Computed values

tetragonal NaMgSb in P4/nmm, No. 129, (001) plane strained biaxially by -2.4%
functional: GGA-PBE
energy difference ΔE with respect to the unstrained lattice: 6.864 meV atom⁻¹
average in-plane normal stress (+ tensile, − compressive): -1.614 GPa

Zn4WO7 in F-43m, +1% biaxial strain in the (111) plane
functional: LDA
remark: doubtful
energy difference ΔE with respect to the unstrained lattice: 1.804 meV atom⁻¹

AlYO3 in P3m1
functional: GGA-PBE
hole effective mass (harmonic mean over directions): 1.377 m0
G_VRH: 42.33 GPa
polycrystalline Young's modulus (Hill): 106.9 GPa
C11: 254.2 GPa
C12: 97.43 GPa

trigonal ordered InP0.5As0.5 in P3m1, No. 156
functional: HSE
computed minimum vertical band gap: 0.655 eV

rhombohedral Pb5C4Ge in R3m, No. 160, external pressure of 1.5 GPa
functional: PW91
volume per atom: 21.9 Å³ per atom

orthorhombic ordered Cd0.5Zn0.5Se0.5Te0.5 in Pmm2, No. 25, (001) plane strained biaxially by -1%
functional: LDA
lattice parameter a: 4.155 Å
lattice parameter b: 4.204 Å
cell parameter along the c axis: 6.080 Å
crystal density: 6.010 g/cm3
mean NN distance: 2.518 Å
shortest Se–neighbor distance in the first coordination shell: 2.452 Å

tetragonal Mn2Al2PbGe in P4mm, No. 99
functional: PW91
magnetic moment: 0.55 μ_B/atom

cubic ZrPtGe in F-43m, No. 216
functional: LDA (VWN)
average electron effective mass: 1.13 m0

BPO4 in P21, at 15 GPa
functional: PET-OMAD-S (machine-learned potential)
volume per atom: 9.0 Å³ per atom
lab value: BPO4 (P3121) at ambient pressure: volume 9.48 Å³/atom (diffraction)

orthorhombic Fe2CoPtNi4 in Pmm2, No. 25, uniaxial strain ε = +4.5% along [010]
functional: MACE-MPA-0 (machine-learned potential)
volume per atom: 12.1 Å³ per atom

rhombohedral Mn2SnTiO6 in R3, No. 146
functional: SevenNet-0 (machine-learned potential)
lowest ω_opt(Γ) (< 0 if imaginary): 126.7 cm⁻¹

wurtzite boron phosphide, (0001) plane strained biaxially by +1%
functional: PET-OMat-S+D3(BJ) (machine-learned potential)
energy difference ΔE with respect to the unstrained lattice: 3.233 meV atom⁻¹
average in-plane normal stress (+ tensile, − compressive): 4.438 GPa

tetragonal In2NSb in P-4m2, No. 115
functional: PET-OMAD-S (machine-learned potential)
volume per atom: 23.6 Å³ per atom

tetragonal Re3MoO12 in P4/mmm, No. 123
functional: GGA-PBEsol
E_form: -1.79 eV atom⁻¹

filled skutterudite LaFe4P12, (001) plane strained biaxially by +0.5%
functional: GGA-PBEsol
computed band gap Eg: 0.00 eV
lab value: unstrained LaFe4P12 (Im-3): band gap 0 eV (a metal, no gap)

GaAlNP in P3m1, -3% biaxial strain in the (0001) plane, other dimensions held
functional: GGA-PBE
computed band gap Eg: 0.00 eV

hexagonal aluminum nitride in P63/mmc, No. 194, uniaxial strain ε = +1.5% along [11-20]
functional: GGA-PBEsol
lattice parameter a: 2.841 Å
cell parameter along the c axis: 4.861 Å
crystal density: 3.969 g/cm3
mean NN distance: 2.031 Å
shortest N–neighbor distance in the first coordination shell: 2.031 Å
largest N–ligand distance in the first coordination shell: 2.056 Å
lab value: unstrained AlN (point group 6mm, P63mc): density 3.26 g/cm³

tetragonal Ba2SrZr3O9 in P4/mmm, No. 123
functional: r²SCAN
E_form: -3.63 eV atom⁻¹

rhombohedral Sr3CdPtO6 in R-3c, No. 167
functional: MACE-MPA-0 (machine-learned potential)
volume per atom: 14.8 Å³ per atom
lab value: volume 14.14 Å³/atom (293 K, diffraction)

cubic perovskite AlBiO3, external pressure of 10 GPa
functional: PET-OMat-S+D3(BJ) (machine-learned potential)
volume per atom: 10.2 Å³ per atom

rhombohedral Hf2Mo3N5 in R-3m, No. 166
functional: GGA-PBEsol
E_form: -0.94 eV atom⁻¹

TaWSe4, two-dimensional crystal
functional: LDA
near-Fermi-level density of states (DOS, window half-width ≈ 0.2 eV): 0.447 states/eV per atom

MnP-type PdSi in Pnma
functional: revTPSS
near-Fermi-level density of states (DOS, window half-width ≈ 0.4 eV): 0.274 states/eV per atom

monoclinic ordered In0.5Al0.5As0.75P0.25 in Pm, No. 6
functional: HSE06@PBE
computed minimum vertical band gap: 1.469 eV

Ge in Ia-3
functional: GGA-PBEsol
near-Fermi-level density of states (DOS, window half-width ≈ 0.2 eV): 0.195 states/eV per atom

Dy5Mn4Co15B6 in P6/mmm
functional: GGA-PBE
lattice parameter a: 5.065 Å
cell parameter along the c axis: 16.48 Å

AlB2-type holmium diboride, (0001) plane strained biaxially by -2%
functional: WC
average band velocity magnitude at EF: 0.545 10⁵ m/s
maximum local spin moment: 3.780 μ_B

cubic ordered Ba0.5Sr0.5Hf0.5Ti0.5O3 in F-43m, No. 216
functional: HSE
computed band gap Eg: 4.00 eV

trigonal CaZn3O4 in P3m1, No. 156
functional: rigid-ion Morse (force field)
remark: without LO-TO splitting
highest-frequency Γ mode without LO–TO splitting: 705 cm⁻¹

rhombohedral PbSi7C8 in R3m, No. 160
functional: GGA-PBEsol
lattice parameter a: 3.151 Å
cell parameter along the c axis: 62.37 Å
crystal density: 4.645 g/cm3
mean NN distance: 1.896 Å
shortest Pb–neighbor distance in the first coordination shell: 2.113 Å
largest Pb–ligand distance in the first coordination shell: 2.279 Å

Mg2CaHgO4 in R3m
functional: GGA-PBE
E_form: -2.02 eV atom⁻¹

cubic Li3SbTe4 in Pm-3m, No. 221
functional: revPBE
remark: doubtful: it includes the strain energy of another functional's geometry
E_form: -0.26 eV atom⁻¹